First-principles data

corundum-type Mg4Ta2O9 by optB88-vdW -> E_form -3.13 eV per atom
Heusler Ru2MnSi by RPBE -> a 5.944 angstrom [observed: a = 5.887 Å (powder)]
rock-salt SrO [Fm-3m] by r2SCAN+D3 -> static εr 16.4 [observed: static permittivity = 13]
hexagonal lanthanum tribromide by SCAN -> a 8.041 angstrom, c lattice constant 4.510 angstrom [observed: a = 7.97, c = 4.51 Å (Y(OH)3 type)]
berthierite (FeSb2S4) [Pnma] by r2SCAN+rVV10, corrected for spin-orbit coupling -> calculated bandgap energy 0.60 eV
ammonium chloride [P-43m] by rev-vdW-DF2 -> a 3.820 angstrom
marshite (copper monoiodide) by r2SCAN-L -> a 6.051 angstrom [observed: a = 6.043 Å (sphalerite, 298 K)]
full-Heusler Ru2TiGe by r2SCAN -> cell volume per atom 13.8 Å³/atom
gadolinium orthovanadate [I4_1/amd] by r2SCANh -> G (polycrystalline average) 50.0 GPa, effective isotropic Young modulus Y 134 GPa, isotropic transverse contraction ratio 0.337, elastic constant C11 246 GPa, elastic constant C12 45.6 GPa, elastic constant C13 87.3 GPa
rhodochrosite (manganous carbonate) [R-3c] by SCAN -> G (polycrystalline average) 48.8 GPa, effective isotropic Young modulus Y 128 GPa, isotropic transverse contraction ratio 0.314, elastic constant C11 227 GPa, elastic constant C12 96.0 GPa, elastic constant C13 77.0 GPa [observed: C11 = 224 GPa (Brillouin scattering), C12 = 93 GPa (Brillouin scattering), C13 = 76 GPa (Brillouin scattering)]
C-type scandium sesquioxide by PBE -> ε_inf 4.60 [observed: electronic permittivity = 4 (square of refractive index)]
cubic barium difluoride by PBE+D3 -> elastic constant C33 89.7 GPa, elastic constant C44 23.9 GPa, elastic constant C66 23.9 GPa [observed: C44 = 25.3 GPa (293 K)]